First-principles data

Ga2LiPt in No. 225 by PBEsol -> cell parameter a 6.086 Å [experiment: a = 6.055 Å (diffraction)]
SiCl4 adsorbed on α-cristobalite SiO2(101) with 4.9 Si-H per nm², coverage 0.61 per nm², intact by CCSD(T)-corrected RPA+rSE//r²SCAN+rVV10 (remark: not checked against measurements) -> E_ads (negative for stable adsorption) -0.30 eV
2×1-reconstructed Si(001) with rebonded SB steps and no spectator adsorbates, reaction H* + H* → H2(g) (recombinative desorption) at two neighbouring rebonded atoms at a step's foot (Ge-H and Ge-H), 4.73 nm² cell by HSE06-D3(BJ)//r²SCAN+rVV10 (remark: not checked against measurements; a structure isn't fully relaxed; the steps were kept buckled, though a level form with spins is lower in some methods) -> reaction energy to the separated products 1.44 eV, ΔE_r to the adsorbed product state, prior to desorption 1.33 eV, E_des of the gaseous product 0.11 eV
interstitial O in amorphous In-Zn oxide (In:Zn = 2:1), at a site where it rests at charge 0 as a peroxide ion, with O bonded to Zn at 2.08 Å, In at 2.18 Å, In at 2.44 Å, and O bonded to In at 2.26 Å, In at 2.27 Å by r2SCAN (remark: a learned potential made the glass; not checked against measurements, and a related check on crystals missed; the RPA puts such levels lower in energy; one site in one model; includes a lasting rearrangement of the glass) -> charge-state transition level (0/2-) under the CBM 0.64 eV
reaction Zr(CH3)* → Zr(CH2)* + H* on Si-terminated ZrSi2(021) (axes c < a < b) by RPBE//rev-vdW-DF2 (remark: the barrier may be too low, as DFT didn't follow the whole path) -> E_a from the adsorbed reactant 1.35 eV
clean (110) surface of RuAl, Hf atom (bonded to 3 N and C, and to Ru and Al of the surface) of intact adsorbed HfCp(NMe2)3, coverage 1.00 per nm² by r²SCAN ΔSCF on r²SCAN+rVV10 geometries (remark: its lab check passed, but had no case like this; partly dissociated, with a bond stretched by over 18%; its calibration, in a metal, may not carry over; at best metastable, as a reacted form is lower; less sure for a transition metal in a compound) -> Hf 4f7/2 binding energy (referenced to the Fermi level, calibrated to one measured line) 14.92 eV
surface reaction NO(ads) → N(ads) + O(ads) on hexagonal MoSi2(10-11) with Si termination by harmonic transition-state theory on RPBE//rev-vdW-DF2 -> log10 k_f(200 °C) in s⁻¹ 12.3, log10 k_f(300 °C) in s⁻¹ 12.4, log10 k_f(400 °C) in s⁻¹ 12.5, log10 of the reverse reaction rate per site in s⁻¹ at unit coverages and 300 °C -9.6
amorphous In-Ga-Zn oxide (In:Ga:Zn = 2:3:1), Zn atom (bonded to 5 O at 1.97 to 2.28 Å), defect-free, quenched sample 1 by r2SCAN (remark: such values missed their lab check; a learned potential made the glass; the sign means little, as η is near 1) -> ⁶⁷Zn quadrupolar coupling constant C_Q -16.8 MHz, η (EFG) 0.92
4H-CSi, v_Si, on the hexagonal site of Si, net spin 2 μB at charge 0 and 3 μB at charge -1, in a metastable form at charge 0 by HISS (remark: may be a broken-symmetry spin state) -> generalized coordinate change ΔQ, charge states 0/-1 0.68 amu^½ Å, largest atomic displacement between the 0 and -1 charge states 0.06 Å
AlAs, Sn_Al by r2SCAN (remark: this charge state isn't settled) -> d_NN(Sn–As) at q = 0 2.64 Å, Sn displacement from the ideal lattice site, charge state 0 0.17 Å
amorphous InGaZnO4 of low density (4.75 g/cm³), O atom (bonded to 1 In, 1 Ga and 1 Zn at 1.83 to 2.12 Å), defect-free, quenched sample 8 by LAK on r²SCAN geometries (remark: such values missed their lab check; a learned potential made the glass) -> oxygen-17 quadrupolar coupling C_Q 4.68 MHz
adsorbed PH3 on clean TiN(100), coverage 0.86 per nm², intact by r²SCAN+rVV10 (remark: the program warned about an electronic state) -> Bader charge on the adsorbate (net, positive for electron loss) -0.01 e, work function change upon adsorption -0.31 eV